{"compound": "Na", "space_group": "C2/m", "measured": "Na (Im-3m): shear modulus 2.53 GPa; Na (bcc, Im-3m): Young's modulus 6.8 GPa, longitudinal speed of sound 3310 m/s", "method": "PBEsol", "N(E) within ~0.4 eV of EF [states/eV per atom]": 0.467, "Voigt–Reuss–Hill shear modulus [GPa]": 3.42, "Young's modulus (Voigt–Reuss–Hill average) [GPa]": 9.02, "energy relative to the body-centred cubic (bcc) structure [meV per atom]": -2.52, "aggregate compressional wave velocity VP [km s⁻¹]": 3.458}
{"compound": "rocksalt tantalum carbide", "method": "PBE", "remark": "doubtful", "N(E) within ~0.4 eV of EF [states/eV per atom]": 0.320}
{"compound": "L12 PtPd3", "method": "PBE", "remark": "doubtful", "N(E) within ~0.4 eV of EF [states/eV per atom]": 1.623}
{"compound": "Pb3Al", "space_group": "Pm-3m, #221", "method": "rSCAN", "remark": "doubtful", "N(E) within ~0.4 eV of EF [states/eV per atom]": 0.552}
{"compound": "Al3Ru4Si", "space_group": "Im-3m, #229", "method": "PBEsol", "N(E) within ~0.4 eV of EF [states/eV per atom]": 0.577, "Voigt–Reuss–Hill shear modulus [GPa]": 124.0, "Young's modulus (Voigt–Reuss–Hill average) [GPa]": 317.1, "largest normal-mode wavenumber at the simulation cell's Brillouin-zone center [cm^-1]": 379.3, "E_mix (ref. RuAl and RuSi, both Pm-3m) [meV per atom]": -39.77, "Poisson's ratio (Voigt–Reuss–Hill average)": 0.278}
{"compound": "γ-TiAl", "space_group": "P4/mmm", "system": "1 + 1 superlattice", "method": "PBE", "N(E) within ~0.4 eV of EF [states/eV per atom]": 0.891, "Drude plasma energy ħω_p averaged over directions [eV]": 4.835, "in-plane Drude plasma frequency [eV]": 5.006, "ωp ∥ c [eV]": 4.472, "mean ρ0 × λ over crystal directions [10⁻¹⁶ Ω m²]": 8.833, "ρλ perpendicular to the c-axis [10⁻¹⁶ Ω m²]": 8.233}
{"compound": "In2Ca", "space_group": "P63/mmc, #194", "method": "r²SCAN+SOC", "N(E) within ~0.4 eV of EF [states/eV per atom]": 0.141}
{"compound": "L10 PdCu", "method": "PBEsol", "remark": "doubtful", "N(E) within ~0.4 eV of EF [states/eV per atom]": 0.646}
{"compound": "IrAg3", "space_group": "Pm-3m, #221", "method": "r2SCAN", "N(E) within ~0.4 eV of EF [states/eV per atom]": 0.696}
{"compound": "Pd2BaAs2", "space_group": "Fmmm, #69", "method": "PBEsol", "N(E) within ~0.4 eV of EF [states/eV per atom]": 0.481, "largest normal-mode wavenumber at the simulation cell's Brillouin-zone center [cm^-1]": 182.4}
{"compound": "rock-salt ScS", "space_group": "Fm-3m", "method": "vdW-DF-cx", "N(E) within ~0.4 eV of EF [states/eV per atom]": 0.505}
{"compound": "B2 AgMg", "space_group": "Pm-3m, #221", "measured": "C11 84 GPa (B2, single crystal, 298 K), C12 56 GPa (B2, single crystal, 298 K), C44 47.55 GPa (single crystal, 300 K, ultrasonic pulse-echo)", "method": "PBEsol", "N(E) within ~0.4 eV of EF [states/eV per atom]": 0.282, "Voigt–Reuss–Hill shear modulus [GPa]": 31.64, "Young's modulus (Voigt–Reuss–Hill average) [GPa]": 83.02, "C11 [GPa]": 91.01, "C12 [GPa]": 64.83, "C44 [GPa]": 56.31}